DFT results

At the HSE06@PBE level, the (010) ordered Hf0.5Zr0.5O2 surface in Pmmn (7.1 Å film) shows a theoretical bandgap of 5.41 eV. According to DFT (PBE), Nowotny–Juza lithium zinc nitride has a theoretical bandgap of 0.70 eV. Experimentally, LiZnN (F-43m) has a band gap of 1.98 eV (photoacoustic spectroscopy). According to DFT (PBEsol), CdHgZnTe3 in C2 (remark: doubtful: it relaxed to a cell whose proportions differ from the given one's by over 8%) has a theoretical bandgap of 0.21 eV. At the r2SCAN meta-GGA level, Ag2Au3In5 in Pm shows a theoretical bandgap of 0.00 eV. At the PBE+D3 level, a sheet of GeSSe in P2/m (3 layers) shows a theoretical bandgap of 0.00 eV. According to DFT (PBEsol), the (100) La4N2Se3 surface in Pnnm (10.8 Å film) has a theoretical bandgap of 0.79 eV. According to TPSS, the (100) monoclinic InGaO3 surface in C2/m (12.7 Å film) has a theoretical bandgap of 2.02 eV. In the lab, bulk InGaO3 (β-Ga2O3 type, C2/m) shows a band gap of 3.3 eV (approximate). According to DFT (PBEsol), the (010) facet of Ag2O3 (silver(III) oxide) in Fdd2 (6.4 Å film) (remark: doubtful: the gap is so narrow that the bands may be crossed or inverted) has a theoretical bandgap of 0.10 eV. According to DFT (PBEsol), the (100) surface of In2Te5 in I4/m (8.0 Å film) has a theoretical bandgap of 1.23 eV. According to PBE+D3(BJ), Bi2CdS4 in I-42d has a theoretical bandgap of 1.01 eV. According to HSE03, a nanosheet of GeSb2SeTe3 in R3m (2 layers) (remark: doubtful: the step to a band edge, which was taken from another method's bands, may not hold here) has a theoretical bandgap of 0.00 eV. At the r2SCAN+D4 level, Cd4SeTe3 in Pm shows a theoretical bandgap of 1.01 eV.